Cd3Cu5 (Pmm2) (in the Cd3Zn5 lattice) was studied in DFT (PBEsol), where its calculated bandgap energy equals 0.0 eV.
Al2IrTa (I-4m2) (-1.2% [110] uniaxial strain) was studied in DFT (PBEsol), where its calculated bandgap energy equals 0.0 eV.
SiSn (Imm2) was studied in optB88-vdW, where its calculated bandgap energy equals 0.0 eV.
Within AM05, Cd2Mg3O8Zn3 (P3m1) is found to have a calculated bandgap energy of 0.7 eV.
Within GLLB-SC, InO6Sc3 (Pm) (under 2 GPa pressure) is found to have a calculated bandgap energy of 5.4 eV.
AlAs6B5 (Amm2) (under 2 GPa pressure) was studied in PBE+D3(BJ), where its calculated bandgap energy equals 0.0 eV.
Within optB88-vdW, SnGe3S4 (Pm) (+1% uniaxial strain along [100], other dimensions held) is found to have a calculated bandgap energy of 0.4 eV. Experiment gives Ge0.75Sn0.25S (Pnma) a band gap of 1.4 eV (nanostructure, diffuse reflectance).
Within GW (G0W0@PBE), As2Cl2Na3V (Fmm2) is found to have a calculated bandgap energy of 2.1 eV.